Simulation summary

TaLaN$_{2}$O [Pmc2$_{1}$] by DFT-PBEsol (remark: doubtful) -> hole effective mass (harmonic mean over directions) 1.477 m₀
Zn$_{5}$Mg$_{2}$S$_{7}$ [R3m] by MACE-MPA-0 (machine-learned potential) (remark: without LO-TO splitting) -> ω$_{max}$(Γ) 365 1/cm
GaZn$_{2}$Sc$_{3}$ [P-3m1], +0.8% biaxial strain parallel to (0001) by r²SCAN+rVV10 -> calculated energy gap 0.0 eV
NiTa [Cmcm] by DFT-r2SCAN -> density of states N(E) averaged over approximately E$_{F}$ ± 0.2 eV 0.838 states/eV per atom, average Fermi velocity 2.545 10⁵ m/s
ZrMoSi [Pnma] by OFR2 (remark: doubtful: it includes the strain energy of another functional's geometry) -> E$_{form}$ -0.7 eV per atom
WMo3Se8 [P-6m2], +0.75% uniaxial strain along [11-20] by r²SCAN+rVV10 -> calculated energy gap 1.0 eV
K2CdO2 [I4/mmm] by MACE-MPA-0 (machine-learned potential) -> C44 8.20 GPa, isotropic Poisson ratio (VRH) 0.295, polycrystalline longitudinal sound velocity 3.774 km/s, polycrystalline transverse sound velocity 2.037 km/s, Debye temperature from elastic constants 238.4 K
Pd$_{2}$IrNb$_{3}$ [P4/mmm] by DFT-PBEsol -> calculated energy gap 0.0 eV
Sr$_{4}$BrCl$_{3}$I$_{4}$ [P1] by DD-RSH-CAM -> calculated energy gap 6.7 eV
AlHfTi$_{6}$ [P-6m2], +0.5% biaxial strain parallel to (0001) by DFT-PBEsol -> density of states N(E) averaged over approximately E$_{F}$ ± 0.2 eV 0.910 states/eV per atom, strain energy E$_{s}$ 0.633 meV/atom, average in-plane stress (tensile positive) 1.048 GPa
CdBeSi$_{2}$P$_{4}$ [I-4] by PET-OMAD-S (machine-learned potential) -> C44 61.21 GPa, isotropic Poisson ratio (VRH) 0.271, polycrystalline longitudinal sound velocity 6.708 km/s, polycrystalline transverse sound velocity 3.762 km/s, Debye temperature from elastic constants 470.3 K
Nb2Mo2V3CrC4 [I4mm] by DFT-PBEsol -> bulk modulus K 271 GPa
aluminium thiophosphate [I-4] by r²SCAN+rVV10 -> volume per atom 22 Å³ per atom [measured: AlPS4 (P222): volume 23.99 Å³/atom (diffraction)]
Fe$_{2}$CrCSn [P4/mmm], uniaxial [001] strain of -3% by r²SCAN+SOC -> density of states N(E) averaged over approximately E$_{F}$ ± 0.2 eV 0.728 states/eV per atom, maximum atom-resolved spin moment 2.272 μ_B, magnitude of the largest atomic orbital magnetic moment 0.042 μ_B
C54 titanium disilicide [Fddd], -3.6% equibiaxial strain in (001), other strain components zero by DFT-r2SCAN -> minimum optical phonon frequency ω$_{min}$ at the Γ point (imaginary modes negative) 205.6 1/cm
ordered Sc$_{0.625}$Ga$_{0.375}$N [P4mm] by PET-MAD-S 1.6 (machine-learned potential) -> volume per atom 11 Å³ per atom
ordered In$_{0.5}$Al$_{0.5}$Sn [P4/mmm] by DFT-r2SCAN -> lattice parameter a 3.412 Å, cell length c 8.489 Å, crystallographic density D$_{x}$ 6.372 g/cm³, average distance from each atom to its closest neighbor 3.130 Å
KCa2TaO5 [Immm] by DFT (LDA) -> m$_{e}$* 1.10 m₀
Li2ZnSi [F-43m] by PBE0 -> calculated lowest direct bandgap 2.289 eV
Sn$_{3}$S$_{5}$Se [P31m] by r²SCAN+D3(BJ) -> hole effective mass (harmonic mean over directions) 1.371 m₀
SrCa3O4 [P-43m] by rigid-ion Morse (force field) -> G$_{VRH}$ 7.53 GPa, Young's modulus E in the Hill approximation 21.79 GPa, maximum zone-centre phonon frequency ω$_{max}$ of the modelled cell 455.8 1/cm, ΔE$_{mix}$ vs. F-43m CaO and F-43m SrO 8.192 meV/atom, isotropic Poisson ratio (VRH) 0.447, polycrystalline longitudinal sound velocity 5.235 km/s
In2Al2PAs3 [P3m1], -1.2% biaxial strain in the (10-10) plane by DFT-PBEsol -> minimum optical phonon frequency ω$_{min}$ at the Γ point (imaginary modes negative) 38.24 1/cm
Ti$_{6}$O [P-31m], uniaxial [11-20] strain of -1% by HISS -> volume per atom 15 Å³ per atom [measured: unstrained Ti6O (P-31m): volume 15.43 Å³/atom (diffraction)]
SnPdSb$_{2}$ [Cmmm] by HISS -> bulk modulus K 73 GPa
ordered Cd$_{0.25}$Zn$_{0.75}$O [P-4m2] by AK13 -> calculated energy gap 1.4 eV [measured: Cd0.25Zn0.75O (alloy, P63mc): band gap 2.46 eV (film, near-band-edge luminescence)]
TiLa$_{2}$SrO$_{6}$ [R-3] by DFT-r2SCAN -> minimum optical phonon frequency ω$_{min}$ at the Γ point (imaginary modes negative) 99.84 1/cm, directionally averaged lattice thermal conductivity κ$_{L}$ at 300 K 2.125 W/(m K), lattice thermal conductivity perpendicular to the c axis at 300 K 2.145 W/(m K), κ$_{L}$,c(300 K) 2.086 W/(m K), orientation-averaged phonon thermal conductivity at 300 K for isotopically pure material 2.126 W/(m K)
Cd4MgS5 [I-4m2] by DFT-r2SCAN -> m$_{e}$* 0.19 m₀
ZnBeS$_{2}$ [Pmn2$_{1}$] by PET-MAD-S 1.6 (machine-learned potential) -> Debye temperature from elastic constants 485.1 K
Pb$_{4}$SSe$_{2}$Te [P2/m] by HISS -> volume per atom 30 Å³ per atom
Al$_{4}$S$_{4}$TeSe [Imm2] by DFT-PBEsol -> volume per atom 24 Å³ per atom
Li$_{4}$Rb$_{2}$PSb [Pmm2] by GW (G₀W₀@r²SCAN) -> calculated lowest direct bandgap 1.693 eV
SnZn$_{2}$GeN$_{4}$ [I-4], uniaxial [001] strain of -1% by PBEsol0+SOC -> calculated lowest direct bandgap 2.641 eV